When chalcostibite copper antimony disulfide is calculated with HSE06+D3(BJ), the volume is 19.7 Å³ per atom. Measurements on CuSbS2 (Pnma) find a volume of 20.70 Å³/atom (diffraction).
When wurtzite magnesium telluride (P6₃mc, no. 186) (under biaxial strain of +0.75% in the (0001) plane) is calculated with PET-OMAD-S+D3(BJ) (machine-learned potential), the volume is 32.3 Å³ per atom. Experimentally, unstrained MgTe (P63mc) has a volume of 33.00 Å³/atom (diffraction).
When zirconium disilicide (Cmcm, no. 63) is calculated with r2SCAN+rVV10, the volume is 16.6 Å³ per atom. Experiment gives ZrSi2 (Cmcm) a volume of 16.71 Å³/atom (diffraction).
We ran PBEsol on In₄AlN₂As₃ (R3m, no. 160) and found that its volume is 21.5 Å³ per atom.
When W₂IrNi (Pmm2, no. 25) (+3% [100] uniaxial strain) is calculated with BEEF-vdW, the volume is 14.7 Å³ per atom.
We ran PBEsol on LuTiSi (P4/nmm, no. 129) and found that its volume is 18.8 Å³ per atom.
When Mg5ZnO6 (P4/mmm) (+1% biaxial strain in the (001) plane) is calculated with PET-MAD-S 1.6 (machine-learned potential), the volume is 9.5 Å³ per atom.
When α-gallium oxide (R-3c, no. 167) (under biaxial strain of +1% in the (10-10) plane) is calculated with GFN1-xTB (tight binding), the volume is 10.5 Å³ per atom. In the lab, unstrained Ga2O3 (C2/m) shows a volume of 10.44 Å³/atom (273 K, diffraction).
When thallium(I) orthovanadate (Imm2, no. 44) is calculated with SG4, the volume is 19.2 Å³ per atom.
We ran r²SCAN on alpha-GeTe (R3m) and found that its volume is 28.0 Å³ per atom. In experiments on GeTe (Fm-3m), the volume is 26.81 Å³/atom (diffraction).
When rutile GeO2 (P42/mnm) (-1% uniaxial strain along [110]) is calculated with PET-OMat-S (machine-learned potential), the volume is 9.7 Å³ per atom. As measured, unstrained GeO2 (P42/mnm) has a volume of 9.20 Å³/atom (diffraction).
We ran GFN1-xTB (tight binding) on ordered AlAs₀.₈Sb₀.₂ (I-4m2, no. 119) (+1% [001] uniaxial strain) and found that its volume is 22.4 Å³ per atom.
When La₃SnO (Pm-3m, no. 221) (under biaxial strain of +0.8% in the (001) plane) is calculated with PBEsol, the volume is 25.1 Å³ per atom.
When BaSr₂SnO (P4/mmm, no. 123) is calculated with HSE06, the volume is 29.2 Å³ per atom.
When Cu2MnSnSSe3 (Cm) is calculated with LDA, the volume is 21.5 Å³ per atom.
When In₆NPSb₄ (Pmm2, no. 25) is calculated with LDA, the volume is 28.5 Å³ per atom.